First-principles data

HSE06 run on cubic perovskite CsYbCl3 (Pm-3m) finished: volume = 33 A^3/atom
optB88-vdW run on KRbAuBr₃Cl (Pm, monoclinic) finished: volume = 34 A^3/atom
PBEsol run on Ga₂Al₅P₇ (Imm2, orthorhombic) finished: volume = 20 A^3/atom
HSE06 run on V₂Co₃ (Immm, orthorhombic), under an applied pressure of 12 GPa (remark: doubtful: it relaxed to a cell whose proportions differ from the given one's by over 8%) finished: volume = 11 A^3/atom
MS1 run on CsO2Cl (Cmcm) finished: volume = 25 A^3/atom
PET-OMAD-S (machine-learned potential) run on akimotoite (MgSiO₃) (R3̄, rhombohedral) finished: volume = 9 A^3/atom [lab value: volume = 8.75 Å³/atom (diffraction)]
PBEsol run on MgCu₂Zn (P4/mmm, tetragonal) finished: volume = 13 A^3/atom
r2SCAN run on Li₂SnGeSe₄ (Cm, monoclinic) finished: volume = 25 A^3/atom
LDA run on L12 CrPt₃, (001)-plane biaxial strain: -1.5% finished: volume = 14 A^3/atom [lab value: unstrained CrPt3 (Pm-3m): volume = 14.52 Å³/atom (diffraction)]
SevenNet-l3i5 (machine-learned potential) run on CaRhSn₅ (P4/mmm, tetragonal) finished: volume = 25 A^3/atom
vdW-DF2 run on Cs₃SO₄H (P4̄3m, cubic) finished: volume = 24 A^3/atom
PET-OMAD-S+D3(BJ) (machine-learned potential) run on BiAsSe₂Te (P2₁/m, monoclinic), under an applied pressure of 3 GPa finished: volume = 24 A^3/atom
PET-MAD-S 1.6 (machine-learned potential) run on Ba₂IrO₄ (I4/mmm, tetragonal) finished: volume = 15 A^3/atom
PBEsol run on Cu₂GaAsSe₄ (I4̄2m, tetragonal) finished: volume = 23 A^3/atom
MS-PBEl run on Au₂CuAl (P4/mmm, tetragonal) finished: volume = 15 A^3/atom
SevenNet-l3i5 (machine-learned potential) run on L21 TiCo₂Ga, (001)-plane biaxial strain: +3% finished: volume = 13 A^3/atom [lab value: unstrained TiCo2Ga (Fm-3m): volume = 12.47 Å³/atom (diffraction)]
PET-OMat-S (machine-learned potential) run on In₃GaBi₄ (I4̄2m, tetragonal) finished: volume = 39 A^3/atom
LDA run on LiSiNO (R3m) finished: volume = 9 A^3/atom
PBEsol run on InHBr (Immm, orthorhombic) finished: volume = 26 A^3/atom
LDA run on TiSnO (P3m1, trigonal) finished: volume = 18 A^3/atom
r2SCAN run on CdZn3O4 (R3m), -2.4% biaxial strain in the (11-20) plane finished: volume = 13 A^3/atom
r2SCAN run on AgCuGa₂Se₄ (I4̄, tetragonal), under an applied pressure of 6 GPa finished: volume = 22 A^3/atom
PBEsol run on Pb4P2IBr (P2/m) finished: volume = 29 A^3/atom
r2SCAN run on B₂AsP (Cm, monoclinic) finished: volume = 13 A^3/atom
MACE-MPA-0 (machine-learned potential) run on HfTi₄Mn (C2/m, monoclinic), (001)-plane biaxial strain: -2.4% finished: volume = 16 A^3/atom
TM run on Sr2TiAlO6 (Fm-3m) finished: volume = 11 A^3/atom
PBEsol run on Ge3Sn4 (R3m) finished: volume = 30 A^3/atom
PBEsol+D3(BJ) run on Sr₄MgO₅ (I4/mmm, tetragonal) finished: volume = 15 A^3/atom
SCAN run on NbIr₃ (Pm3̄m, cubic), (001)-plane biaxial strain: +2.25% finished: volume = 15 A^3/atom [lab value: unstrained NbIr3 (Pm-3m): volume = 14.75 Å³/atom (diffraction)]
HSE06 run on Be₂Ru (P6₃/mmc, hexagonal) finished: volume = 9 A^3/atom
LDA run on Pb₂GeSn (P4̄m2, tetragonal) finished: volume = 34 A^3/atom
PBEsol run on Li₂HfBr₆ (R3̄, rhombohedral) finished: volume = 27 A^3/atom